- Li<sub>2</sub>GaVO<sub>4</sub> (I-4m2): r2SCAN meta-GGA largest local moment 1.54 μ_B, magnetisation μ<sub>0M</sub> 0.33 T, abs(P(E<sub>F</sub>)) 100 %, energy of the lowest non-ferromagnetic order relative to the ferromagnetic state 5.1 meV per magnetic atom
- K<sub>2</sub>Mn<sub>3</sub>S<sub>4</sub> (Ibam): r2SCAN meta-GGA largest local moment 4.07 μ_B, magnetisation μ<sub>0M</sub> 0.00 T, energy of the lowest non-ferromagnetic order relative to the ferromagnetic state -316 meV per magnetic atom
- NiVO(PO<sub>4</sub>) (C2/c): r2SCAN+U largest local moment 1.72 μ_B, magnetisation μ<sub>0M</sub> 0.53 T, energy of the lowest non-ferromagnetic order relative to the ferromagnetic state 7 meV per magnetic atom
- ScCo<sub>3</sub>B (Pm-3m): DFT (PBE) largest local moment 0.43 μ_B, magnetisation μ<sub>0M</sub> 0.20 T, abs(P(E<sub>F</sub>)) 90 %, energy of the lowest non-ferromagnetic order relative to the ferromagnetic state 20 meV per magnetic atom
- EuZnGe (P6<sub>3</sub>/mmc): r2SCAN meta-GGA largest local moment 6.82 μ_B, magnetisation μ<sub>0M</sub> 1.20 T, abs(P(E<sub>F</sub>)) 94 %, energy of the lowest non-ferromagnetic order relative to the ferromagnetic state 18 meV per magnetic atom [lab value: saturation moment per atom 2.333 μB (hexagonal ZrBeSi-type, single crystal, in a saturating field, 1.8 K, SQUID magnetometry)]
- Ca<sub>2</sub>VO<sub>4</sub> (Cmce): r2SCAN+U largest local moment 0.75 μ_B, magnetisation μ<sub>0M</sub> 0.00 T, energy of the lowest non-ferromagnetic order relative to the ferromagnetic state -41 meV per magnetic atom
- wolframite-type FeNbO<sub>4</sub>: DFT (PBE) largest local moment 3.68 μ_B, magnetisation μ<sub>0M</sub> 0.00 T, energy of the lowest non-ferromagnetic order relative to the ferromagnetic state -60 meV per magnetic atom
- Pr<sub>2</sub>Mn<sub>2</sub>O<sub>7</sub> (Fd-3m): r2SCAN+U (remark: 4f moments left out) largest local moment 2.80 μ_B, magnetisation μ<sub>0M</sub> 0.52 T, energy of the lowest non-ferromagnetic order relative to the ferromagnetic state 9 meV per magnetic atom